{"compound": "Nb2PtNi", "space_group": "I4/mmm", "method": "DFT (PBEsol)", "volume [Å³ per atom]": 14.9}
{"compound": "Hf2GaC", "space_group": "R-3m, No. 166", "method": "hybrid DFT (HSE06)", "volume [Å³ per atom]": 16.3}
{"compound": "ordered Zn0.5Hg0.5C2N2Se1.5S0.5", "space_group": "P1, No. 1", "method": "r2SCANh", "volume [Å³ per atom]": 22.0}
{"compound": "Li2CuBi", "space_group": "F-43m", "method": "r2SCAN+D4", "volume [Å³ per atom]": 16.7}
{"compound": "ordered Ge0.5Si0.5O2", "space_group": "Cmmm, No. 65", "system": "under 4 GPa pressure", "method": "WC", "volume [Å³ per atom]": 8.6}
{"compound": "GaB3N3As", "space_group": "R3m, No. 160", "method": "HISS+SOC", "volume [Å³ per atom]": 9.0}
{"compound": "Ni5GeGa", "space_group": "P4/mmm, No. 123", "method": "PET-OMat-S (machine-learned potential)", "volume [Å³ per atom]": 12.4}
{"compound": "Li2HfZn2In", "space_group": "I4/mmm, No. 139", "method": "PET-OMAD-S (machine-learned potential)", "volume [Å³ per atom]": 16.3}
{"compound": "Ba2Ge", "space_group": "Fm-3m, No. 225", "method": "DFT (r2SCAN)", "volume [Å³ per atom]": 42.8, "experimental value": "Ba2Ge (Pnma): volume 38.42 Å³/atom (diffraction)"}
{"compound": "hexagonal zirconium(II) oxide", "system": "uniaxial strain ε = +1.6% along [1-100]", "method": "DFT (PBEsol)", "volume [Å³ per atom]": 12.7, "experimental value": "unstrained ZrO (Fm-3m): volume 12.33 Å³/atom (diffraction)"}
{"compound": "IrCuAl2", "space_group": "Cmme, No. 67", "method": "DFT (PBEsol)", "volume [Å³ per atom]": 13.2}
{"compound": "K2SnH6", "space_group": "P-3m1, No. 164", "method": "r2SCAN+D3(BJ)", "volume [Å³ per atom]": 13.8}